{"formula": "Al2Ni", "sg": "P-3m1, trigonal", "xc": "PBEsol", "lattice constant a [Å]": 2.781, "lattice constant c [Å]": 6.053, "density [g/cm³]": 4.614, "mean distance to the nearest neighbour [Å]": 2.453, "shortest distance between two atoms [Å]": 2.453}
{"formula": "Zr2Ta5C7", "sg": "P-1", "xc": "PBEsol", "lattice constant a [Å]": 3.177, "lattice constant b [Å]": 5.510, "lattice constant c [Å]": 9.546}
{"formula": "Sn2GeSi", "sg": "P3m1, trigonal", "xc": "PBEsol", "lattice constant a [Å]": 4.240, "lattice constant c [Å]": 14.16}
{"formula": "Hf3TiSe8", "sg": "P2/m", "xc": "PBE+D3(BJ)", "lattice constant a [Å]": 6.361, "lattice constant b [Å]": 3.671, "lattice constant c [Å]": 12.00}
{"formula": "SnHfO4", "sg": "Cmmm, orthorhombic", "xc": "r2SCAN", "lattice constant a [Å]": 6.769, "lattice constant b [Å]": 6.819, "lattice constant c [Å]": 3.198, "density [g/cm³]": 8.128, "mean distance to the nearest neighbour [Å]": 2.071, "shortest distance between two atoms [Å]": 2.066}
{"formula": "Bi2BrI5", "case": "2D slab", "xc": "PBEsol", "lattice constant a [Å]": 7.590, "lattice constant b [Å]": 12.92, "mean distance to the nearest neighbour [Å]": 2.996, "height between the outermost atoms [Å]": 3.661, "mean distance from I to its 2 nearest neighbours [Å]": 3.070}
{"formula": "LiCu2P2", "sg": "I4/mmm, tetragonal", "case": "S atom occupying a P lattice site (SP), dopant: S, 10%", "xc": "PBE", "lattice constant a [Å]": 3.933, "lattice constant c [Å]": 9.567, "mean distance from the doped site to its 5 nearest neighbours [Å]": 2.418, "change in volume per atom [%]": 1.245}
{"formula": "MgZn2Se3", "sg": "P3m1", "case": "boron substitutional on zinc (site 2 of 2), site fraction 1/8", "xc": "r2SCAN", "lattice constant a [Å]": 4.050, "lattice constant c [Å]": 9.816, "mean distance from the doped site to its 4 nearest neighbours [Å]": 2.166, "change in volume per atom [%]": -2.667}
{"formula": "Ag5CuSn2", "sg": "Pm, monoclinic", "xc": "r2SCAN", "lattice constant a [Å]": 7.887, "lattice constant b [Å]": 4.683, "lattice constant c [Å]": 7.910, "β of the conventional cell [°]": 97.51}
{"formula": "B6P", "sg": "R-3m", "xc": "PBEsol", "lattice constant a [Å]": 5.971, "lattice constant c [Å]": 11.79, "density [g/cm³]": 2.622, "mean distance to the nearest neighbour [Å]": 1.762, "mean distance from P to its 3 nearest neighbours [Å]": 1.909, "experiment": "a = 5.984, c = 11.85 Å (rhombohedral), density 2.6 g/cm³ (rhombohedral)"}
{"formula": "HfZrSi2", "sg": "Pmc21, orthorhombic", "xc": "PBEsol", "lattice constant a [Å]": 3.766, "lattice constant b [Å]": 5.240, "lattice constant c [Å]": 6.888, "density [g/cm³]": 7.963, "mean distance to the nearest neighbour [Å]": 2.578, "shortest distance between two atoms [Å]": 2.454}
{"formula": "Ga5AlN6", "sg": "P3m1, trigonal", "case": "O atom occupying a N lattice site (ON) (site 6 of 6), dopant: O, 16.7%", "xc": "PBEsol", "lattice constant a [Å]": 3.183, "lattice constant c [Å]": 15.77, "mean distance from the doped site to its 4 nearest neighbours [Å]": 2.031, "change in volume per atom [%]": 2.809}
{"formula": "Zr4Al2CS", "sg": "P-3m1, trigonal", "case": "N atom occupying a C lattice site (NC), sublattice concentration 1/4", "xc": "PBEsol", "lattice constant a [Å]": 3.314, "lattice constant c [Å]": 14.98, "mean distance from the doped site to its 6 nearest neighbours [Å]": 2.275, "change in volume per atom [%]": -0.821}
{"formula": "Hf3ZrO8", "sg": "I-42m", "xc": "PBEsol", "lattice constant a [Å]": 5.036, "lattice constant c [Å]": 10.28}
{"formula": "HfZrC2", "sg": "P-6m2", "xc": "PBEsol", "lattice constant a [Å]": 3.338, "lattice constant c [Å]": 5.155, "density [g/cm³]": 9.803, "mean distance to the nearest neighbour [Å]": 2.311, "mean distance from C to its 6 nearest neighbours [Å]": 2.319}
{"formula": "NbSF2", "sg": "P4/mmm, tetragonal", "case": "Ta atom occupying a Nb lattice site (TaNb), dopant: Ta, 12.5%", "xc": "PBEsol", "lattice constant a [Å]": 4.054, "lattice constant c [Å]": 4.675, "mean distance from the doped site to its 4 nearest neighbours [Å]": 2.004, "change in volume per atom [%]": 0.056}
{"formula": "AuCu3", "sg": "P-6m2, hexagonal", "xc": "PBEsol", "lattice constant a [Å]": 2.681, "lattice constant c [Å]": 8.414}
{"formula": "Na4SnO4", "sg": "P-1, triclinic", "xc": "PBEsol", "lattice constant a [Å]": 5.875, "lattice constant b [Å]": 5.887, "lattice constant c [Å]": 8.847}
{"formula": "sodalite-type Ca4Al6O13", "xc": "PBE", "lattice constant a [Å]": 8.874, "experiment": "a = 8.86 Å (diffraction)"}
{"formula": "MgInAlO4", "sg": "R3m, rhombohedral", "xc": "PBEsol", "lattice constant a [Å]": 3.281, "lattice constant c [Å]": 25.15}
{"formula": "WSiC2", "sg": "P63mc", "case": "Ga substituting for Si, 1 in 8", "xc": "r2SCAN", "lattice constant a [Å]": 3.125, "lattice constant c [Å]": 11.18, "mean distance from the doped site to its 4 nearest neighbours [Å]": 2.059, "change in volume per atom [%]": 1.367}
{"formula": "Na6SbBi", "sg": "P-6m2, hexagonal", "xc": "PBEsol", "lattice constant a [Å]": 5.356, "lattice constant c [Å]": 9.525, "density [g/cm³]": 3.289, "mean distance to the nearest neighbour [Å]": 3.120, "shortest distance between two atoms [Å]": 3.092}
{"formula": "MnZn", "sg": "Pm-3m, cubic", "case": "Ni atom occupying a Mn lattice site (NiMn), dopant: Ni, 6.25%", "xc": "PBEsol", "lattice constant a [Å]": 2.929, "mean distance from the doped site to its 8 nearest neighbours [Å]": 2.498, "change in volume per atom [%]": -0.766}
{"formula": "vacancy-ordered double perovskite Rb2SnBr6", "sg": "Fm-3m", "xc": "r2SCAN", "lattice constant a [Å]": 10.75, "experiment": "a = 10.6 Å (J1_1 (K2PtCl6 type), diffraction)"}